With MACE-MPA-0 (machine-learned potential), we obtain for SrSc2SnO6 (R32, no. 155) (remark: without LO-TO splitting) a maximum zone-center phonon frequency (no LO-TO splitting) of 703 1/cm.
Calculations on La2CdGa (Amm2) with PET-OMAD-S (machine-learned potential) (remark: doubtful: it relaxed to a cell whose proportions differ from the given one's by over 8%; without LO-TO splitting) yield a maximum zone-center phonon frequency (no LO-TO splitting) of 144 1/cm.
Calculations on PdNi2 (P63/mmc) with PET-OMat-S (machine-learned potential) (remark: without LO-TO splitting) yield a maximum zone-center phonon frequency (no LO-TO splitting) of 253 1/cm.
Calculations on TaRuIrCo (Pmmm, no. 47) with PET-OMat-S (machine-learned potential) (remark: without LO-TO splitting) yield a maximum zone-center phonon frequency (no LO-TO splitting) of 204 1/cm.
With GFN1-xTB (tight binding), we obtain for ordered Si0.5Ge0.25Sn0.25 (P3m1, no. 156) (remark: without LO-TO splitting) a maximum zone-center phonon frequency (no LO-TO splitting) of 375 1/cm.
Calculations on Co2Ag3Cu (P2/m, no. 10) with EAM (force field) (remark: without LO-TO splitting) yield a maximum zone-center phonon frequency (no LO-TO splitting) of 229 1/cm.
Calculations on PbBr2 (Cmce) (+1% biaxial strain in the (001) plane, other dimensions held) with rev-vdW-DF2 (remark: without LO-TO splitting) yield a maximum zone-center phonon frequency (no LO-TO splitting) of 140 1/cm.
Calculations on cubic SrF2 ((110) plane strained biaxially by +1%) with LDA (remark: without LO-TO splitting) yield a maximum zone-center phonon frequency (no LO-TO splitting) of 302 1/cm. When unstrained SrF2 (fluorite, Fm-3m) is measured, the highest zone-centre phonon is 383 cm⁻¹ (300 K).
With PET-OMat-S (machine-learned potential), we obtain for a two-dimensional crystal of TaSe2 (remark: without LO-TO splitting) a maximum zone-center phonon frequency (no LO-TO splitting) of 249 1/cm.
Calculations on Al4C2Si (R3m, no. 160) with PET-MAD-S 1.6 (machine-learned potential) (remark: without LO-TO splitting) yield a maximum zone-center phonon frequency (no LO-TO splitting) of 826 1/cm.
Calculations on ordered In0.5Ga0.5N (P3m1, no. 156) with GFN1-xTB (tight binding) (remark: without LO-TO splitting) yield a maximum zone-center phonon frequency (no LO-TO splitting) of 465 1/cm.
With PBEsol, we obtain for SrLaGaO4 (I4mm, no. 107) (+1% strain applied along the [110] axis) (remark: without LO-TO splitting) a maximum zone-center phonon frequency (no LO-TO splitting) of 640 1/cm. As measured, unstrained SrLaGaO4 (alloy, I4/mmm) has a highest zone-centre phonon of 663.2 cm⁻¹ (300 K, infrared reflectance fit).